Computed values

Formula  Space group  System  Functional  Remark  Result  experiment
wadsleyite (Mg2SiO4)  Imma  interstitial P  r2SCAN  with the framework broken  binding energy of one added P atom -7.15 eV  -
ZrOs  Pm3̄m, cubic  -  LDA  -  formation energy -0.5 eV/atom  -
Ge₂Te  Cmcm, orthorhombic  -  HSE06  -  calculated band gap 0.0 eV  -
GeSiSe₃  P2₁/c, monoclinic  -  optB86b-vdW  -  volume 25 Å³/atom  -
CoTiAs₂O₆  C2/c, monoclinic  -  r2SCAN+U  -  bulk modulus 59 GPa  -
Ti₂N (dititanium nitride)  P4/nmm, tetragonal  -  r2SCAN  -  formation energy -1.4 eV/atom  Ti2N (P42/mnm): formation enthalpy -397.4 kJ/mol (handbook value quoted as experimental)
alumotantite (aluminum tantalate)  -  Ta-site Mg  the study of a defect (r2SCAN, against HSE06's band edges, with one trapped carrier's self-interaction removed)  -  defect's formation energy in mid-gap, under the growth that favours it 2.09 eV; defect's formation energy in mid-gap on its cheapest site, under the growth that favours it 2.09 eV  -
ScAlCO  P6₃mc, hexagonal  (101̄0) slab  r2SCAN+rVV10  -  semilocal electron affinity 2.68 eV; semilocal ionisation energy 4.17 eV  -
CrP₂Se₆  R3, rhombohedral  (0001) slab  r2SCAN+rVV10  -  surface energy 0.1 J/m2  -
Ba₄InSbO₈  Cmmm, orthorhombic  -  r2SCAN+rVV10  -  net magnetic moment 0.0 μB/atom  -
InVO4  P-1  (010) surface  r2SCAN  -  ionization energy 7.5 eV  -
K₂CO₃ (potassium carbonate)  P6₃/mmc, hexagonal  (101̄1) slab  r2SCAN  -  surface energy 0.4 J/m2  -
K3AlO3  C2/m  -  HSEsol  -  volume 17 Å³/atom  -
AuGeTe  Pmn2₁, orthorhombic  (010) slab  r2SCAN+rVV10  -  work function 4.8 eV  -
Pr₃Ni₄Ge₄  Immm, orthorhombic  -  r2SCAN  -  density 7.61 g/cm³; energy above competing phases -3 meV/atom; states at Fermi level 0.71 per eV per atom  -
InSnBr₃  R3c, rhombohedral  -  r2SCAN  -  net magnetic moment 0.0 μB/atom  -